Simulation summary

At the r²SCAN+rVV10 level, Tl<sub>2</sub>HfCl<sub>6</sub> (thallium hafnium chloride) [Fm-3m] shows an electron density-of-states effective mass of 5.27 mₑ, an effective electron mass m<sub>n</sub>* in the direction of lowest mass of 2.13 mₑ, a heaviest principal electron mass of 2.13 mₑ, an energy separation to the next conduction band at the CBM of 0.00 eV, a density of states effective mass of holes m<sub>dh</sub> of 5.60 mₑ and a hole effective mass in the lightest direction of 1.52 mₑ.
According to r²SCAN+rVV10, averaged at 300 K, Hg<sub>2</sub>LiAsI<sub>2</sub> [I-42d] has an avg. m<sub>h</sub>* of 1.34 mₑ.
According to mBJ, AlLiS<sub>4</sub> [P2<sub>1</sub>/c] has a computed E<sub>g</sub>^dir − E<sub>g</sub> (mBJ) of 0.00 eV.
At the Boltzmann equation in PET-MAD (on a structure that the potential relaxed and DFT didn't) level, TiSrB<sub>2</sub>O<sub>6</sub> [R-3] (temperature: 300) shows an average lattice thermal conductivity at 300 K from the Boltzmann transport equation with a machine-learned potential of 4.90 W/(m·K), a maximum directional lattice thermal conductivity κ<sub>lat</sub> at T = 300 K (BTE with MLIP force constants) of 5.20 W/(m·K), a lowest principal lattice thermal conductivity (LTC) at 300 K from a phonon BTE calculation with a machine learning potential (MLP) of 4.10 W/(m·K), a ratio of maximum to minimum directional lattice thermal conductivity at 300 K from the Boltzmann transport equation with a machine learning interatomic potential of 1.26, an average isotopically pure lattice thermal conductivity at 300 K (BTE, machine-learning potential) of 4.90 W/(m·K) and an avg. phonon linewidth/frequency (300 K, BTE, ML potential) of 2.4 %.
According to r2SCAN, KCd(CO3)F [P-6m2] (remark: without LO-TO splitting) has a highest phonon wavenumber at q = 0 (without LO–TO splitting) of 1469 1/cm. Experiment gives it a highest zone-centre phonon of 1432 cm⁻¹ (powder, FTIR absorption in KBr).
According to r²SCAN+rVV10 with independent particles and r²SCAN+rVV10's gap, at long wavelengths, SnCaBa [Pnma] (gap: own, wavelength: 589, thickness: 500) has a zero-frequency IPA refractive index n(0) of 3.91 and a long-wavelength birefringence in the independent-particle approximation of 0.194.
According to r²SCAN+rVV10, Bi2MoO6 [Fmm2] has a formation enthalpy of -1.79 eV/atom.
At the r²SCAN+rVV10 level, Zn<sub>5</sub>O<sub>4</sub>Cl<sub>2</sub> [P-4m2] shows an atomic volume of 14.5 Å³/atom.
According to an independent-particle absorption spectrum (r²SCAN, shifted to HSE06's gap), CdSiSe2S [C2/m] has a Δn at 589 nm of 0.108, a real part of the complex refractive index at 589 nm of 2.46 and a computed absorption onset offset E<sub>onset</sub> − E<sub>g</sub> of 0.39 eV.
According to HSE06, Rb<sub>6</sub>OTe<sub>2</sub> [P-31m] has a computed smallest direct gap of 1.85 eV.
At the HSE06 level, Ge<sub>3</sub>Se<sub>2</sub>Br<sub>2</sub> [C2/c] shows a computed smallest direct gap of 1.64 eV.
According to r2SCAN, huntite-type LuAl<sub>3</sub>B<sub>4</sub>O<sub>12</sub> (temperature: 300) has a phonon thermal conductivity along the c axis at 300 K from r2SCAN Boltzmann transport calculations of 10.15 W/(m·K).
According to HSE06, LuCsO<sub>2</sub> [P6<sub>3</sub>/mmc] has a computed bandgap of 4.03 eV.
According to r2SCAN, C [Fd-3m] has a density of 3.54 g cm⁻³ and a cohesive energy (E<sub>coh</sub>) of 7.50 eV/atom. In the lab, it shows a density of 3.51 g/cm³ (diamond, 298 K, type I) and a cohesive energy of 7.36 eV per atom (diamond).
At the r2SCAN level, Sb<sub>2</sub>O<sub>2</sub>ICl [C2/m] shows a net magnetic moment μ of 0.00 Bohr magnetons per atom.
According to r2SCAN, Sr<sub>6</sub>C<sub>20</sub>P<sub>3</sub> [P-1] has a formation enthalpy of -0.39 eV/atom.
According to HSE06, MgIBr [P3m1] has a computed bandgap of 4.27 eV.
According to r2SCAN, SrSiS<sub>2</sub> [P2<sub>1</sub>/m] has a formation enthalpy of -1.51 eV/atom.
At the a calculation of effective masses (r²SCAN on HSE06's structure, without spin-orbit coupling) level, InY<sub>3</sub>Sb<sub>4</sub>O<sub>16</sub> [P2/c] shows an avg. m<sub>h</sub>* of 9.24 mₑ, an electron density-of-states effective mass of 0.57 mₑ, an effective electron mass m<sub>n</sub>* in the direction of lowest mass of 0.35 mₑ, a heaviest principal electron mass of 3.70 mₑ, an energy separation to the next conduction band at the CBM of 1.21 eV and a density of states effective mass of holes m<sub>dh</sub> of 7.20 mₑ.
According to a calculation of effective masses (r²SCAN on HSE06's structure, without spin-orbit coupling), AlHg<sub>2</sub>PSe<sub>2</sub> [Imm2] has an avg. m<sub>h</sub>* of 0.31 mₑ, an electron density-of-states effective mass of 0.09 mₑ, an effective electron mass m<sub>n</sub>* in the direction of lowest mass of 0.08 mₑ, a heaviest principal electron mass of 0.11 mₑ, an energy separation to the next conduction band at the CBM of 2.30 eV and a density of states effective mass of holes m<sub>dh</sub> of 0.58 mₑ.
According to HSE06, Tl<sub>3</sub>OCl [R-3] has an atomic volume of 29.1 Å³/atom.
According to PBE, NaMgPd2 [P4/mmm] has a formation enthalpy of -0.41 eV/atom.
At the r2SCAN level, BaSi<sub>2</sub> (barium disilicide) [P4<sub>3</sub>32] shows an atomic volume of 25.5 Å³/atom. Experiment gives BaSi2 (P-3m1) a volume of 25.20 Å³/atom (diffraction).
According to PBE, PdIn2Sn2 [P4bm] has a density of 7.79 g cm⁻³, an energy above the lowest-energy combination of other phases of 30 meV atom⁻¹, a cohesive energy (E<sub>coh</sub>) of 3.16 eV/atom and a N(E<sub>F</sub>) of 0.50 per eV per atom.